Calculated properties

With DFT (r2SCAN), we obtain for Au2PdZn (P4/mmm, No. 123) a min. optical phonon freq. at Γ (imag. as negative) of 71.91 cm-1.

Calculations on K4Li4TeSe3 (Pm, No. 6) with DFT (r2SCAN) yield an average volume per atom of 25.4 Å3/atom.

Calculations on trigonal barium silicide (P-3m1, No. 164) (under 4 GPa) with DFT-LDA yield an average volume per atom of 22.6 Å3/atom. Experimentally, BaSi2 (P-3m1) at ambient pressure has a volume of 25.20 Å³/atom (diffraction).

Calculations on CoSnF6 (R-3, No. 148) with r2SCAN+rVV10 yield a largest local spin magnetic moment μ_spin of 2.704 μB.